formula & space group & system & theory & remark & result & lab value \\
\hline
tetragonal perovskite SRO & #140 & - & HSEsol & - & maximum spin magnetic moment on a single atom 1.260 μ_B & SrRuO3 (Pnma): ordered moment 1.4 μB (for Ru, at a low temperature, by neutron diffraction, on a powder) \\
Fr$_{3}$IrF$_{6}$ & #225 & Ir$_{i}$ (q = 0) center, 30-atom simulation cell & r²SCAN & doubtful: differences from other cells or methods may come from unequal k-meshes, smearings or other settings & maximum spin magnetic moment on a single atom 0.703 μ_B & - \\
MgMnBi2S4Br2 & C2/m & (010) surface, 7.8 Å film & r²SCAN+rVV10 & not the ground state & maximum spin magnetic moment on a single atom 4.465 μ_B & - \\
CuCNS & P63mc & Ta substituting for Cu, 1 in 8 & PBEsol+SOC & doubtful: differences from other cells or methods may come from unequal k-meshes, smearings or other settings & maximum spin magnetic moment on a single atom 0.706 μ_B & - \\
Ba2LaRuO6 & R-3 & - & vdW-DF2 & not the ground state & maximum spin magnetic moment on a single atom 1.991 μ_B & Ba2LaRuO6 (P-1): ordered moment 1.96 μB (powder, for Ru, neutron diffraction) \\
Cs$_{2}$LiFeCl$_{6}$ & #225 & (110) surface plane, 10.6 Å thick layer & HSE06 & not the ground state & maximum spin magnetic moment on a single atom 4.187 μ_B & - \\
Sr$_{2}$CoGe$_{2}$O$_{7}$ & #113 & - & PBEsol & - & maximum spin magnetic moment on a single atom 2.403 μ_B & ordered moment 2.81 μB (for Co, 2.5 K, neutron powder diffraction) \\
MoOCl$_{3}$ (molybdenum oxytrichloride) & #14 & - & HLE17 & - & maximum spin magnetic moment on a single atom 0.967 μ_B & - \\
Rb$_{3}$CrH$_{6}$ & #225 & (110) surface plane, 9.3 Å thick layer & r²SCAN+rVV10 & - & maximum spin magnetic moment on a single atom 2.364 μ_B & - \\
Si$_{2}$CN$_{4}$ & #7 & vanadium incorporated on the Si sublattice, 1 out of 8 & r²SCAN & doubtful: two programs disagree under PBEsol & maximum spin magnetic moment on a single atom 0.967 μ_B & - \\
FeCo$_{3}$Ni$_{12}$ & #38 & - & HISS & - & maximum spin magnetic moment on a single atom 3.421 μ_B & - \\
Sr$_{4}$RuFe$_{3}$O$_{12}$ & #123 & V$_{Fe}$ (q = 0) center (site 1 of 3), 40-atom simulation cell & PBEsol & - & maximum spin magnetic moment on a single atom 2.451 μ_B & - \\
GdWO$_{4}$Cl & #12 & - & r²SCAN & - & maximum spin magnetic moment on a single atom 6.754 μ_B & - \\
Gd$_{2}$Ge$_{2}$O$_{7}$ (gadolinium pyrogermanate) & #12 & - & r²SCAN & - & maximum spin magnetic moment on a single atom 6.920 μ_B & - \\
Sc$_{2}$TiVO$_{6}$ & #146 & - & r²SCAN & not the ground state & maximum spin magnetic moment on a single atom 2.098 μ_B & - \\
RbCrVCl$_{6}$ & #149 & - & LDA & - & maximum spin magnetic moment on a single atom 3.209 μ_B & - \\
NaSr$_{3}$Be$_{3}$B$_{3}$O$_{9}$F$_{4}$ & #160 & V$_{B}$ (q = 0) center, 46-atom simulation cell & r²SCAN & - & maximum spin magnetic moment on a single atom 0.849 μ_B & - \\
LiOsF$_{6}$ & #148 & (10$\bar{1}$0) surface plane, 4.6 Å thick layer & PBEsol+SOC & - & maximum spin magnetic moment on a single atom 1.999 μ_B; max. abs. orbital moment on a single atom 0.162 μ_B & - \\
Na$_{6}$Ca$_{3}$Ge$_{3}$SeBr$_{17}$ & #1 & - & r²SCAN+D3(BJ)-ATM & - & maximum spin magnetic moment on a single atom 0.235 μ_B & - \\
PuOBr & P4/nmm & - & PBEsol+U & - & maximum spin magnetic moment on a single atom 4.303 μ_B & - \\
TaVO$_{5}$ & #62 & Ge$_{O}$ center (site 3 of 4), 1 out of 20 & PBEsol & doubtful: differences from other cells or methods may come from unequal k-meshes, smearings or other settings & maximum spin magnetic moment on a single atom 0.812 μ_B & - \\
Zr$_{2}$VS$_{4}$Te$_{2}$ & #8 & - & HISS & - & maximum spin magnetic moment on a single atom 1.808 μ_B & - \\
MnZn$_{2}$O$_{3}$ & #9 & - & PBEsol & doubtful: it relaxed to a cell whose proportions differ from the given one's by over 8% & maximum spin magnetic moment on a single atom 3.863 μ_B & - \\
Ba3W2O9 & R-3c & Re substituting for W, 1 in 4 & PBE0 & doubtful: differences from other cells or methods may come from unequal k-meshes, smearings or other settings & maximum spin magnetic moment on a single atom 0.441 μ_B & - \\
CoCuC$_{8}$N$_{12}$ & #65 & - & HSE06 & not the ground state; doubtful: the run may have ended in a false, metastable or unconverged electronic or spin state & maximum spin magnetic moment on a single atom 0.924 μ_B & - \\
Rb$_{2}$ReBr$_{6}$ & #225 & - & r²SCAN+rVV10 & not the ground state & maximum spin magnetic moment on a single atom 2.203 μ_B & - \\
V2OF4 & P-1 & - & HSE06 & doubtful & maximum spin magnetic moment on a single atom 1.595 μ_B & - \\
Sn$_{2}$NiF$_{6}$ & #147 & 2D sheet, 2L & r²SCAN+rVV10 & - & maximum spin magnetic moment on a single atom 1.748 μ_B & - \\
AgCoF$_{4}$ & #65 & - & PBEsol & not the ground state & maximum spin magnetic moment on a single atom 2.890 μ_B & - \\
Ba$_{2}$La$_{2}$NiTe$_{2}$O$_{12}$ & #148 & - & r²SCAN+rVV10 & - & maximum spin magnetic moment on a single atom 1.691 μ_B & - \\
K3Ir2O6 & R-3 & neutral Ir vacancy (site 2 of 3), 44-atom cell & PBEsol & doubtful: differences from other cells or methods may come from unequal k-meshes, smearings or other settings & maximum spin magnetic moment on a single atom 0.848 μ_B & - \\
Mg$_{2}$RuFeO$_{6}$ & #146 & - & SCAN+rVV10 & - & maximum spin magnetic moment on a single atom 4.129 μ_B & - \\